Calculated properties

PBEsol gives WVTi2N2 in P4mm, tetragonal (on the lattice of Ti2TaWN2) a ρ0 × λ (∥ c) of 31.03 10⁻¹⁶ Ω m².

MACE-MPA-0 (machine-learned potential) gives TiAu2 in I4/mmm (+1.6% uniaxial strain along [100]) a lowest zone-center optical phonon frequency (negative if imaginary) of 110.4 cm⁻¹.

r2SCAN gives PtTe3 in P4/mmm, tetragonal a heat of formation of 0.09 eV/atom.

r2SCAN predicts that HgZn3Pt4Hf4 in P-1, triclinic (remark: doubtful: the cell and its end members may not have kept one structure) has an alloy formation enthalpy from the Cmcm parent compounds HfPtZn and HfPtHg of -0.740 meV atom⁻¹.

In experiments on NbYO4 (C2/c), the volume is 12.36 Å³/atom (diffraction). PET-MAD-S 1.6+D3(BJ) (machine-learned potential) gives NbYO4 in I41/amd, tetragonal an atomic volume of 14.4 Å³/atom.

HSE06 gives SnCs2Cl2I2 in I4/mmm, tetragonal (remark: without LO-TO splitting) an ω_max(Γ) of 112 cm⁻¹.

LDA gives Sn3VS7Te in P3m1 (on the lattice of Sn3ZrS7Te) a net spin moment of 0.10 μB per atom.

HSE06 gives AgCuAlIn3 in I212121 a heat of formation of -0.01 eV/atom.

PET-OMAD-S (machine-learned potential) predicts that TaNbCu3Al3 in P4mm has a bulk modulus B of 137 GPa.

optB88-vdW gives marcasite-type RuN2 (at 9 GPa) an atomic volume of 8.9 Å³/atom.

HSE06 predicts that TiSe in P-6m2, hexagonal has a calculated bandgap energy of 0.00 eV.

r²SCAN+rVV10 gives In2SnSe4 in R-3m, rhombohedral an atomic volume of 25.9 Å³/atom.

MACE-MPA-0+D3(BJ) (machine-learned potential) predicts that TaTlCs2Se4 in I-42m, tetragonal has a heat of formation of -0.95 eV/atom.

PBEsol predicts that AgCu5 in P4/mmm (remark: without LO-TO splitting) has an ω_max(Γ) of 250 cm⁻¹.

PBEsol predicts that Ca4GeSe5 in I4, tetragonal (remark: without LO-TO splitting) has an ω_max(Γ) of 208 cm⁻¹.

r2SCAN gives BiInK2Cl6 in R3, rhombohedral (remark: without LO-TO splitting) an ω_max(Γ) of 242 cm⁻¹.

optB86b-vdW predicts that Ca2CN2BrI in Cm, monoclinic (remark: doubtful: it relaxed to a cell whose proportions differ from the given one's by over 8%) has a hole effective mass (harmonic mean over directions) of 0.911 mₑ.

r2SCAN gives RhIrNb6 in Pm-3, cubic a heat of formation of -0.41 eV/atom.

r²SCAN+D3(BJ) gives SnHfS4 in P3m1, trigonal (+4.5% uniaxial strain along [1-100]) a lowest zone-center optical phonon frequency (negative if imaginary) of 21.19 cm⁻¹.

r2SCAN gives In4B2As3Sb3 in P3m1, trigonal a heat of formation of 0.23 eV/atom.

PET-OMAD-S (machine-learned potential) gives W2CaBaO8 in I-4m2, tetragonal (on the lattice of BaSrW2O8) a lowest zone-center optical phonon frequency (negative if imaginary) of -58.15 cm⁻¹.

PBEsol gives SnSi3Ge2N8 in Pm, monoclinic a G_VRH of 76.90 GPa, a Hill Young's modulus EH of 197.8 GPa, a maximum phonon frequency at Γ (simulation cell) of 989.2 cm⁻¹, an alloy formation enthalpy from the Pm parent compounds SnSi5N8 and SnGe5N8 of 14.61 meV atom⁻¹, a νH of 0.286 and an empirically predicted hardness HV of 11.61 GPa.

LDA predicts that Zr2HfS6 in P-31m, trigonal has an atomic volume of 20.6 Å³/atom.

r2SCAN predicts that NiCoTe4 in P2/m, monoclinic has a DOS near EF (about ±0.4 eV) of 0.404 states/eV per atom.